crystal, space group, system, theory, remark, result, lab value
2H-silicon carbide, -, "(11-20) surface, 7.7 Å film with H-terminated surfaces", HSE06@PBE, -, calculated smallest direct gap 4.048 eV, "bulk SiC (3C, F-43m): smallest direct gap = 6.0 eV (298 K)"
pyrite copper disulfide, -, "selenium-on-sulfur substitution (Se_S), 6.25% Se doping", r2SCAN, -, lattice constant a 5.807 Å; mean distance from the doped site to its nearest neighbour 2.162 Å; change in volume per atom 1.196 %, -
ordered MnSi0.5Ge0.5, "P2_1, no. 4", -, SevenNet-l3i5 (machine-learned potential), -, lowest optical phonon at the zone centre (negative if imaginary) 102.9 cm⁻¹, -
Ga4PAsSb2, "Cm, no. 8", "(010) surface, 8.3 Å slab", HSE06@PBE, -, calculated smallest direct gap 1.838 eV, -
3R-tantalum(IV) sulfide, -, "2D sheet, 1-layer", r2SCAN, -, work function 6.0 eV, TaS2 (P63/mmc): work function = 5.6 eV
AlSrSi, "P-6m2, no. 187", "(11-20) surface, 8.5 Å slab", r2SCAN+D4, -, calculated band gap 0.0 eV, "bulk AlSrSi (phase not stated): band gap = 0 eV (a metal, no gap)"
MoW3S2Se6, "P3m1, no. 156", "arsenic-on-sulfur substitution (As_S) (next to 3 Mo), 1 in every 6 substituted", PBE, doubtful: it includes the strain energy of another functional's geometry, substitution energy 1.7 eV, -
silver chromium disulfide (AgCrS2), "R3m, no. 160", "(11-20) surface, 6.9 Å slab", PBEsol, -, ionization energy 4.8 eV, -
Ba2SrPbTi4O12, Cm, -, PBEsol, doubtful, hole mass (harmonic mean over directions) 1.554 m_e, -
dicobalt germanide (Co2Ge), "Pnma, no. 62", -, SCAN, -, density of states within about 0.4 eV of the Fermi level 0.650 states/eV per atom; spin polarisation near the Fermi level -35.81 %; largest spin moment on one atom 1.156 μB, -
TiMoS3Te, "P3m1, no. 156", "antimony-on-sulfur substitution (Sb_S) (site 1 of 3), 8.33% Sb doping", PBE+D3(BJ), -, lattice constant a 3.291 Å; lattice constant c 12.56 Å; mean distance from the doped site to its 3 nearest neighbours 2.739 Å; change in volume per atom 2.247 %, -
ordered Zn0.75Cd0.25O, "Pm-3m, no. 221", -, PBE, -, volume 11 Å³/atom, -
SiGe, Iba2, "(100) surface, 10.2 Å film, hydrogen-capped", SevenNet-l3i5 (machine-learned potential), -, surface energy relative to the bulk and H2 molecules 0.217 J/m², -
Ag2K2SiGeO6, "C2, no. 5", -, HSE06, -, calculated widest gap near the Fermi level 2.691 eV; calculated gap between filled and empty levels 2.691 eV, -
Al3Cu, "C2/m, no. 12", -, vdW-DF-cx, -, density of states within about 0.4 eV of the Fermi level 0.335 states/eV per atom, -
W2Ta2S5Se3, "Cm, no. 8", "neutral sulfur-on-selenium antisite defect (S_Se) (site 1 of 3), 24-atom host supercell", PBE+D3(BJ), -, density of states within about 0.4 eV of the Fermi level 0.431 states/eV per atom, -
InGa2Al3As2P4, Cm, -, PBEsol, -, calculated band gap 1.2 eV, -
KLaTiO4, P4/nmm, "(100) surface, 5.7 Å film", LDA, -, calculated band gap 2.3 eV, bulk KLaTiO4 (P4/nmm): band gap = 4.09 eV (powder)
NiPdSi2, -, "slab model of the (010) surface, about 11 Å thick, orientation given in the ordered crystal's axes, with tin in place of the outermost silicon", RPBE, -, density of states within about 0.2 eV of the Fermi level 0.426 states/eV per atom, -
ZnSeO3, Pnma, -, PBEsol, -, volume 11 Å³/atom, ZnSeO3 (Pbca): volume = 13.40 Å³/atom (diffraction)
NaNCO, "R3m, no. 160", "mercury-on-sodium substitution (Hg_Na), 1 in every 8 substituted", PW91, -, net spin moment of the cell 0.907 μB; largest spin moment on one atom 0.360 μB, -
gallium orthophosphate (GaPO4), "I-4, no. 82", -, HSE06@PBE, -, calculated widest gap near the Fermi level 6.547 eV; calculated gap between filled and empty levels 6.547 eV, GaPO4 (P3121): band gap = 7.1 eV
GaScZr5Te2, "Amm2, no. 38", -, PBE, doubtful: it includes the strain energy of another functional's geometry, energy of mixing from Sc6GaTe2 and Zr6GaTe2 in the P-62m structure -17.62 meV/atom, -
TiVCN, "R3m, no. 160", "(11-20) surface, 4.4 Å slab", LDA, -, mean distance to the nearest neighbour 1.972 Å; distance between the film's outermost nuclei 3.028 Å; shortest distance between two atoms 1.913 Å, -